At the phonons alone in r²SCAN, at 300 K level, Pt3Be [P4/mmm] shows a mean free path of electrons at 300 K in r2SCAN of 9.6 nm. According to HSE06, CsAuSe [Cmcm] has a computed band gap of 2.58 eV. At the time-dependent LDA level, ThB2C [R-3m] shows a main peak of electron energy loss by TDDFT of 30.9 eV. According to r2SCAN, La2WO6 [P2/c] has a magnetic moment of 0.00 μB/atom. According to r2SCAN, Na5H(OH)4 [Cm] has a volume of 10.4 Å³/atom. According to r²SCAN+rVV10, CaMgSn [Pnma] has a magnetic moment of 0.00 μB/atom. At the r2SCAN level, CaPtSi [F-43m] shows a density of 6.90 g/cm³, an energy above competing phases of 542 meV/atom, a cohesive energy of 4.67 eV/atom and a states at Fermi level of 0.80 per eV per atom. At the r2SCAN level, Sr2In [I4/mmm] shows a magnetic moment of 0.00 μB/atom. At the PBE level, SrCdPb6 [Fm-3m] shows a formation energy of -0.13 eV/atom. At the r²SCAN+rVV10 level, CuSeCl [C2/m] shows a formation energy of -0.38 eV/atom. According to r2SCAN, scheelite-type PbThV2O8 [I-4] has a density of 6.93 g/cm³, an energy above competing phases of 8 meV/atom and a cohesive energy of 6.22 eV/atom. According to the Bethe-Salpeter equation (on r²SCAN's bands), RbTl3Br4 [Pm-3m] (gap: HSE06) has a binding energy of the lowest singlet exciton by the Bethe-Salpeter equation of 0.215 eV and a height of the first bright exciton above the lowest singlet of 0.000 meV. According to r2SCAN, KAg2SbS4 [I-42m] has a magnetic moment of 0.00 μB/atom. According to r²SCAN+rVV10, Ca2Pb4Se3Br6 [P-3m1] has an electrons' least distance to the next band, among the states near their edge of 0.66 eV, a holes' least distance to the next band, among the states near their edge of 0.48 eV and a mean electron mass within the layers of 0.21 mₑ. According to Boltzmann equation in PET-MAD, on a structure that the potential relaxed and DFT didn't, Y2ZnO2Se2 [P42/nmc] (temperature: 300) has a share of the lattice thermal conductivity that is tunnelling between modes at 300 K by the Boltzmann equation in a learned potential of 4 %, a share of the heat-carrying phonons' scattering that is by four-phonon collisions at 300 K by the Boltzmann equation in a learned potential of 9 % and a free path beyond which half of the heat is carried at 300 K by the Boltzmann equation in a learned potential of 12.6 nm. According to HSE06+D3, BiSI [Pnma] has a computed band gap of 2.43 eV. When it is measured, the band gap is 1.63 eV (band-edge photoluminescence peak at room temperature).